Calculated properties

Ca11Al14O32 (space group C2)
functional: HSE06
calculated bandgap: 4.92 eV

defect chalcopyrite CdIn2Te4 (space group I-4)
functional: r2SCAN
net spin moment: 0.00 μ_B/atom

intermetallic Zr₂Co (space group #140)
functional: r2SCAN
enthalpy of formation: -0.17 eV/atom
observed: formation enthalpy = -79.19 kJ/mol (298 K, direct synthesis calorimetry)

pyrochlore Sn₂Ho₂O₇
functional: r2SCANh
atomic volume: 12.5 Å3/atom